First-principles data

Within r²SCAN, Lu3GaSe2 (Immm) is found to have a unscreened plasma energy of free electrons of 2.95 eV, a least unscreened plasma energy over polarisations of 2.46 eV, a lowest plasmon of 16.32 eV, a sunlight absorbed by an opaque piece of 57 %, a daylight through a 10 nm film of 42 % and a width of hyperbolic range of 0.00 eV.
Ba2CaMnN4 (Pbca) was studied in r²SCAN, where its site moments (Mn) equals 0.79 μB.
Within r2SCAN+U, NiFe3Sb2(PO4)6 (R3) is found to have a mean Bader basin volume (Ni) of 8.9 Å³, a mean Bader basin volume (Fe) of 7.6 Å³, a mean Bader basin volume (Sb) of 16.8 Å³, a mean Bader basin volume (P) of 2.9 Å³ and a mean Bader basin volume (O) of 15.4 Å³.
ScZrAs2 (R-3m) was studied in r²SCAN, where its shear modulus equals 66.2 GPa, its Young's modulus equals 165 GPa, its Poisson ratio equals 0.25, its density equals 5.84 g/cm³, its hydrostatic bulk modulus equals 108 GPa and its universal anisotropy index equals 0.88.
Within r²SCAN, Hf2Ni2P3 (C2/m) is found to have an absorption of a small sphere in water (400 to 700 nm) of 15 μm²/μm³ and an absorption of a small sphere in water (700 to 1350 nm) of 5.5 μm²/μm³.
Within r²SCAN, WCo2Pt (I-4m2) is found to have a volume of 13 Å³ per atom.
Rb3KOs2O8 (P-3m1) was studied in r²SCAN, where its energy of formation equals -1.5 eV per atom.
Within r2SCAN+rVV10, TlMn3S6 (P-3m1) is found to have a resistivity times mean free path along worst axis of 91.5 ×10⁻¹⁶ Ω m² and a spin polarisation of current of 27 %.
Within r²SCAN, La2Ni4AlGe3 (P-4m2) is found to have an absorption of a small sphere in water (400 to 700 nm) of 20 μm²/μm³ and an absorption of a small sphere in water (700 to 1350 nm) of 7.7 μm²/μm³.
Ho2NiGe6 (Amm2) was studied in r²SCAN, where its plasma frequency equals 4.11 eV, its rms Fermi velocity equals 7.64 ×10⁵ m/s, its resistivity times mean free path equals 23.8 ×10⁻¹⁶ Ω m², its lowest plasma frequency equals 2.37 eV, its highest plasma frequency equals 4.99 eV and its resistivity times mean free path along best axis equals 16.5 ×10⁻¹⁶ Ω m².
Rb4Pa3PuSe8 (R-3m) was studied in r2SCAN+rVV10, where its nearest neighbours (Pa–Se) equals 2.92 Å, its nearest neighbours (Pu–Se) equals 2.96 Å and its nearest neighbours (Rb–Se) equals 3.38 Å.
CsAgOsBr6 (P312) was studied in r2SCAN+rVV10, where its electrons per atom (filled shells, Cs 5p) equals 6.0, its band centre from the valence band top (filled shells, Cs 5p) equals -8.13 eV, its electrons per atom (filled shells, Ag 4d) equals 9.9, its band centre from the valence band top (filled shells, Ag 4d) equals -2.48 eV, its electrons per atom (filled shells, Os 5d) equals 6.3 and its band centre from the valence band top (filled shells, Os 5d) equals -3.28 eV.
Within r²SCAN, AgAl11O17 (Ama2) is found to have a bulk modulus of 164 GPa.
Zn2Al2S5 (P21) was studied in r²SCAN, where its electron mass (along b) equals 0.28 m_e, its electron mass (at 8° from a) equals 0.31 m_e and its electron mass (at 8° from the normal to the ab plane) equals 0.33 m_e.
TlPaOBr4 (C2/m) was studied in r2SCAN+rVV10, where its electron mass (along b) equals 10 m_e and its electron mass (along c) equals 21 m_e.
Within r²SCAN, Cs2CdSn (Cmcm) is found to have a nearest neighbours (Cd–Sn) of 2.77 Å and a nearest neighbours (Cs–Cs) of 4.05 Å.
Within r2SCAN+rVV10, C15H19AuClN3O (P-1) is found to have a field gradient Vzz (O) of -16.1 ×10²¹ V/m², a field gradient's asymmetry (O) of 0.95, a quadrupole coupling size (O) of 9.95 MHz, a highest NQR line (O) of 2.65 MHz, a field gradient Vzz (Cl) of 15.3 ×10²¹ V/m² and a field gradient's asymmetry (Cl) of 0.05.
Within r²SCAN, YTaFe (P4/nmm) is found to have a permittivity at 633 nm (ε1) of 4.9 and a permittivity at 633 nm (ε2) of 19.
K2AmCl8 (C2/m) was studied in r2SCAN+rVV10, where its nearest neighbours (Cl–Cl) equals 2.05 Å, its nearest neighbours (Am–Cl) equals 2.58 Å and its nearest neighbours (K–Cl) equals 3.06 Å.
Y2PdAu3Al4 (P-4m2) was studied in r²SCAN, where its absorption of a small sphere in water (400 to 700 nm) equals 26 μm²/μm³ and its absorption of a small sphere in water (700 to 1350 nm) equals 5.6 μm²/μm³.
Fe2Si3 (P-4c2) was studied in r2SCAN shifted to the HSE06 gap, where its refractive index at 589 nm (across c) equals 5.37 and its refractive index at 589 nm (along c) equals 6.21.
HoFe2B2 (I4/mmm) was studied in r²SCAN (remark: 4f moments left out), where its log moment slope with log volume equals -0.02 and its hydrostatic bulk modulus equals 129 GPa.
Sr2NiPoO6 (C2/m) was studied in r2SCAN+U shifted to the HSE06 gap, where its calculated onset above band gap equals 0.82 eV, its onset of direct absorption at 10 per μm equals 2.63 eV, its direct absorption at 589 nm equals 0.82 per μm and its efficiency of an ideal solar cell 0.5 μm thick by direct absorption equals 15.2 %.
YAg2ScO4 (P-3m1) was studied in r²SCAN, where its electrons per atom (filled shells, Ag 4d) equals 9.7, its band centre from the valence band top (filled shells, Ag 4d) equals -2.65 eV, its electrons per atom (filled shells, Y 4d) equals 1.2, its band centre from the valence band top (filled shells, Y 4d) equals -3.04 eV, its electrons per atom (filled shells, Sc 3d) equals 1.2 and its band centre from the valence band top (filled shells, Sc 3d) equals -3.02 eV.
Nb2SiTe4 (P21/c) was studied in HSE06, where its calculated band gap equals 0.4 eV. As measured, Nb2SiTe4 (monoclinic layered, P21/c) has a band gap of 0.39 eV (77 K, scanning tunnelling spectroscopy).
CsCoHfS3 (P21/m) was studied in r2SCAN shifted to the HSE06 gap, where its calculated onset above band gap equals 0.12 eV, its onset of direct absorption at 10 per μm equals 1.94 eV, its direct absorption at 589 nm equals 6.6 per μm and its efficiency of an ideal solar cell 0.5 μm thick by direct absorption equals 29.1 %.
UNpO5 (C2/c) was studied in r2SCAN+U, where its mean Bader charge (U) equals 2.87 e, its mean Bader charge (Np) equals 2.77 e and its mean Bader charge (O) equals -1.13 e.
Y3Mg3IrCuAg (P-6) was studied in r²SCAN, where its volume equals 22 Å³ per atom.
Within r²SCAN, Y5Pd4Ge6 (Immm) is found to have a mean interband ε2 from 800 to 2500 nm of 22.
Al2SbP (I-42d) was studied in r2SCAN+rVV10, where its volume equals 24 Å³ per atom.
CoTiI6 (C2/m) was studied in HSE06, where its sizes of the largest moments within atomic spheres (Co) equals 2.61 μB.
Within r²SCAN, Ca4MgAu5 (P4/mmm) is found to have a colour CIELAB (L*) of 82, a colour CIELAB (a*) of -2, a colour CIELAB (b*) of 3 and a colour CIELAB (C*) of 4.